Calculated properties

- monoclinic C₅H₅Cl₃Hf (space group P2₁/m, #11), under 1.5 GPa: rVV10 volume 13.3 Å³ per atom
- tetragonal Ga₄Fe₅Mn (space group P4/mmm, #123): LDA volume 11.0 Å³ per atom
- Hf4CO (space group Pmmm): MACE-MPA-0 (machine-learned potential) highest phonon frequency at q = 0 for the cell used in the calculation 516.1 cm⁻¹, E − E(I41md ordering) 3.563 meV per atom
- orthorhombic VPbS₃ (space group Cmc2₁, #36), lattice fixed to that of BaVS₃: PBEsol net magnetization 0.14 μB per atom
- triclinic AuAl₃O₆ (space group P1̄, #2), under 2 GPa: BLYP+D3(BJ) m_e* 2.45 m0
- Cd2Be3O5 (space group I-4m2): PBEsol (remark: doubtful) harmonic average of the effective mass of holes over crystal directions 0.698 m0
- monoclinic RhIrSi₂ (space group P2₁/m, #11), ε_biax = +1% in the (010) plane: SevenNet-l3i5 (machine-learned potential) strain energy per atom 1.725 meV per atom, ⟨σ_∥⟩ (tension positive) 2.018 GPa
- triclinic W₄S₆TeSe (space group P1, #1): rev-vdW-DF2 harmonic average of the effective mass of holes over crystal directions 0.820 m0
- trigonal W₃TiC₂N₂ (space group P3m1, #156): r²SCAN net magnetization 0.10 μB per atom
- ZnCdHg3S2Te3 (space group Pm), +1% biaxial strain in the (001) plane, other dimensions held: Stillinger-Weber (force field) strain energy per atom 2.019 meV per atom, ⟨σ_∥⟩ (tension positive) 1.111 GPa
- RbPrSe2 (space group R-3m): PBEsol net magnetization 0.50 μB per atom
- cubic Cs₂PoI₆ (space group Fm3̄m, #225), ε_biax = +3% in the (110) plane: HSE12 calculated E_g (direct) 2.775 eV
- tetragonal RhCuTi₄ (space group P4/mmm, #123): r²SCAN E_form -0.38 eV atom⁻¹
- D0a Ni₃Nb: r²SCAN lattice parameter along the a axis 4.215 Å, b lattice parameter 5.064 Å, c-axis length 4.512 Å, density ρ 9.277 g cm⁻³, average nearest-neighbor distance 2.503 Å, shortest Ni–neighbor distance in the first coordination shell 2.492 Å [experiment: a = 4.26, b = 5.116, c = 4.565 Å (diffraction, on the paper's own axes)]
- trigonal silicon carbide (SiC) (space group P3m1, #156): RS-DDH calculated E_g (direct) 3.978 eV [experiment: SiC (3C, F-43m): smallest direct gap 6.0 eV (298 K)]
- rhombohedral Ge₇SiC₈ (space group R3m, #160), under 1 GPa: rev-vdW-DF2 average DOS within approximately ±0.4 eV of the Fermi level 0.162 states/eV per atom
- monoclinic NiRu₅Si₆ (space group C2/m, #12), +2% strain applied along the [010] axis: PBEsol volume 12.3 Å³ per atom
- monoclinic AlIr₆Y₂ (space group C2/m, #12): LDA average DOS within approximately ±0.2 eV of the Fermi level 0.745 states/eV per atom
- tetragonal In₂Sc₂Al₃N₇ (space group I4/mmm, #139): PBEsol volume 10.6 Å³ per atom
- triclinic C₁₁H₈BrN₃O (space group P1̄, #2): PET-OMat-S+D3(BJ) (machine-learned potential) volume 10.6 Å³ per atom [experiment: volume 10.68 Å³/atom (120 K, diffraction)]
- CuPdCo2O4 (space group P2/m): r²SCAN ⟨d_NN⟩ (Pd site, 2-fold coordination) 1.973 Å
- Ti5TaRu6 (space group Cmmm): PET-OMat-S (machine-learned potential) volume 14.9 Å³ per atom
- thortveitite (scandium disilicate), under 10 GPa: r²SCAN m_e* 1.88 m0
- hexagonal Ni₃Ir₃W₂ (space group P6̄m2, #187): PBEsol+DMFT calculated energy band gap 0.00 eV